Simulation summary

- ZrMoWO₈ [Cm], at 12 GPa: DFT-PBEsol harmonic average of the effective mass of holes over crystal directions 1.813 m_e
- FeNi₃S₄ [P-43m], (001)-plane biaxial strain: +1%: MACE-MPA-0 (machine-learned potential) mean atomic volume 16.8 Å^3/atom
- ZrTi₅Fe₄Cu₂ [I4/mmm]: DFT (LDA) (remark: doubtful: it includes the strain energy of another functional's geometry) formation energy -0.31 eV atom⁻¹
- Rh₃Cu₂Ag₂ [Amm2]: DFT-r2SCAN formation energy 0.14 eV atom⁻¹
- Ce₂AgAuSi₂ [P3m1], -3% [1-100] uniaxial strain: DFT-PBEsol (remark: doubtful: the average over energy may be far from the value at the Fermi level itself, and can even change the other way) density of states within about 0.2 eV of the Fermi energy 2.833 states/eV per atom
- MgZnGeSiAs4 [I-4], +2.4% uniaxial strain along [110]: MACE-MPA-0 (machine-learned potential) strain-induced change in total energy 2.655 meV per atom, uniaxial stress (+ tensile, − compressive) 1.468 GPa
- Hf₄C₂GeZn [P-6m2]: r²SCAN+SOC computed VBM–CBM gap 0.00 eV
- tin(II) telluride, ultrathin sheet: HSE06@PBE EA 3.17 eV
- wurtzite magnesium selenide [P6₃mc]: DFT-PBEsol ε_s 7.3
- MgGeAs2 [P-4m2]: rMGGAC computed VBM–CBM gap 0.61 eV
- tetragonal CsAuBr3 perovskite [I4/mmm]: MACE-MPA-0+D3(BJ) (machine-learned potential) mean atomic volume 34.8 Å^3/atom
- Cr₂Pd₃Pt₅ [Pm], FM state: PBEsol+SOC density of states within about 0.2 eV of the Fermi energy 1.296 states/eV per atom, max. atomic spin moment m_s 2.480 μ_B, maximum on-site orbital magnetic moment (absolute value) 0.083 μ_B
- zinc metagermanate [R32]: r²SCAN+rVV10 formation energy -1.77 eV atom⁻¹
- Mo₃Al₄ [I4/mmm], in the unit cell of Fe₃Al₄: DFT-r2SCAN bulk modulus 297 GPa
- MgZn₂O₃ [P3m1], -1.2% [11-20] uniaxial strain: DFT-r2SCAN ε_s 7.7
- Hg2Be2S3Te [P4mm]: PET-OMat-S (machine-learned potential) lowest zone-centre optic mode frequency (negative when imaginary) -244.2 1/cm
- Cd₂Ge₂PBi₂As [P1], ordered P1 structure with 50% unlike-atom pairs: SevenNet-l3i5 (machine-learned potential) bulk modulus 37 GPa
- Ba₂TiRuO₆ [P4/mmm]: optPBE-vdW mean atomic volume 13.1 Å^3/atom
- MnCu₃Al₂ [P4/mmm]: MACE-MPA-0 (machine-learned potential) (remark: not the ground state; without LO-TO splitting) highest optical phonon frequency at Γ 287 1/cm
- Ir₃RuO₈ [Immm], +2% [100] uniaxial strain: DFT-HSE06 density of states within about 0.4 eV of the Fermi energy 0.337 states/eV per atom, strain-induced change in total energy 6.890 meV per atom, uniaxial stress (+ tensile, − compressive) 10.85 GPa
- WMoSSe₃ [Pm], +0.8% [010] uniaxial strain: rev-vdW-DF2 computed VBM–CBM gap 0.81 eV
- MnRh₂In [P4/mmm]: SevenNet-0 (machine-learned potential) (remark: without LO-TO splitting) highest optical phonon frequency at Γ 209 1/cm
- Ba₄PBiO [I4mm]: DFT-HSE06 mean atomic volume 34.9 Å^3/atom
- copper germanium selenide [Cmc2₁], (010)-plane biaxial strain: -0.5%: N12-SX computed direct gap E_g,dir 0.914 eV; vs expt.: unstrained Cu2GeSe3 (Imm2): band gap 0.78 eV
- C6H2Cl2O4 [P21/c], at 3 GPa: rVV10 effective mass of electrons 2.71 m_e
- Fe₂CoPtNi₂ [P4mm]: DFT (LDA) density of states within about 0.2 eV of the Fermi energy 1.077 states/eV per atom, spin polarization around the Fermi energy -43.39 %, Hill shear modulus 104.0 GPa, isotropic Young's modulus in the Voigt–Reuss–Hill (VRH) scheme 273.5 GPa, c11 438.2 GPa, c12 119.8 GPa
- Pd₄In₃Sn₃ [P2/c]: PET-OMat-S (machine-learned potential) mean atomic volume 21.3 Å^3/atom
- CuInI4 [C2/m], at 4 GPa: r²SCAN+D3(BJ) maximum first-shell Cu–neighbour separation r_max 2.804 Å, dilatation ΔV/V -12.41 %
- RhCu₇ [P-6m2], at 7.5 GPa: MACE-MPA-0 (machine-learned potential) mean atomic volume 12.9 Å^3/atom
- CdCu₈ [I4/mmm]: r²SCAN+SOC formation energy 0.04 eV atom⁻¹
- Co₂NiCu [P2₁/m], -1.5% [100] uniaxial strain: EAM (force field) mean atomic volume 11.2 Å^3/atom
- CrIr₂Rh [P4/mmm]: PBEsol+SOC density of states within about 0.2 eV of the Fermi energy 0.811 states/eV per atom, max. atomic spin moment m_s 1.726 μ_B, maximum on-site orbital magnetic moment (absolute value) 0.044 μ_B